Calculated properties

r2SCAN predicts that WRe₂B (space group Cmcm, no. 63) has an E_f of -0.25 eV per atom. r2SCAN+rVV10 predicts that ordered Ga₀.₅Al₀.₅F₃ (space group R3̄, no. 148) has an E_f of -3.42 eV per atom. r2SCAN gives Ti₄WSb (space group Cmmm, no. 65) an E_f of -0.15 eV per atom. rev-vdW-DF2 predicts that IBr2Cl (space group Pmma) has an E_f of -0.12 eV per atom. r2SCAN gives CsNa₂As (space group Fm3̄m, no. 225) an E_f of -0.41 eV per atom. r2SCAN+rVV10 gives ThSbN (space group I4/mmm) an E_f of -1.49 eV per atom. r2SCAN predicts that Mn₃CuAu (space group I4mm, no. 107) has an E_f of -0.20 eV per atom. r2SCAN predicts that cubic dicalcium germanide has an E_f of -0.72 eV per atom. r2SCAN gives BaSn (space group Cmcm, no. 63) an E_f of -0.85 eV per atom. r2SCAN gives CaLa₂O₃Te (space group C2/m, no. 12) an E_f of -3.20 eV per atom. r2SCAN+rVV10 predicts that CsTi2Bi2N (space group P4/mmm) has an E_f of -0.81 eV per atom. r2SCAN gives AcAgSb₂ (space group Imm2, no. 44) an E_f of -0.82 eV per atom. r2SCAN predicts that tetragonal zirconium oxysulfide (space group P4/nmm, no. 129) has an E_f of -2.78 eV per atom. r2SCAN+rVV10 gives RbNaSnO₃ (space group C2/c, no. 15) an E_f of -1.86 eV per atom. r2SCAN+rVV10 predicts that Ca₅Au₄Te₃ (space group P3̄m1, no. 164) has an E_f of -1.28 eV per atom. r2SCAN predicts that NiSi₆ (space group P3̄m1, no. 164) has an E_f of -0.04 eV per atom. r2SCAN+rVV10 predicts that SeO2 (space group P63/m) has an E_f of -0.71 eV per atom. When SeO2 (tetragonal, P42/mbc) is measured, the formation enthalpy is -225.4 kJ/mol (298.15 K). r2SCAN gives Pr4Sc5Rh7O24 (space group P21/c) an E_f of -2.49 eV per atom. r2SCAN predicts that FeCoP (space group Pnma, no. 62) has an E_f of -0.43 eV per atom. r2SCAN+rVV10 predicts that RbBaLaBr₆ (space group P6̄, no. 174) (without spin polarization) has an E_f of -2.34 eV per atom. r2SCAN predicts that BaCaAs₂O₇ (space group P1̄, no. 2) has an E_f of -2.29 eV per atom. r2SCAN+rVV10 gives HBTeO4 (space group P1) an E_f of -1.62 eV per atom. r2SCAN gives AlBr₂F (space group Cmc2₁, no. 36) an E_f of -2.06 eV per atom. r2SCAN gives silver orthovanadate (space group P4̄3n, no. 218) an E_f of -1.23 eV per atom. HSE06 predicts that alpha-silver gallium oxide (space group R3̄m, no. 166) has an E_f of -1.28 eV per atom. r2SCAN gives Ni2Zn3 (space group P4/m) an E_f of -0.21 eV per atom. r2SCAN predicts that LiBa₂NpO₆ (space group Fm3̄m, no. 225) has an E_f of -2.94 eV per atom. r2SCAN+rVV10 gives AgSbI₄ (space group Imma, no. 74) an E_f of -0.31 eV per atom. optB88-vdW gives GeBrCl (space group Pmn2₁, no. 31) an E_f of -0.77 eV per atom. PBEsol gives rutile MgF2 (space group P42/mnm) an E_f of -3.53 eV per atom. Experiment gives it a formation enthalpy of -1124 kJ/mol (quoted CODATA key value). PBEsol gives CsK₂CuSi₄ (space group Ama2, no. 40) an E_f of -0.06 eV per atom. r2SCAN+rVV10 predicts that tin(II) iodide (space group I4₁/amd, no. 141) has an E_f of -0.48 eV per atom. In experiments on SnI2 (C2/m), the formation enthalpy is -143.5 kJ/mol (298 K).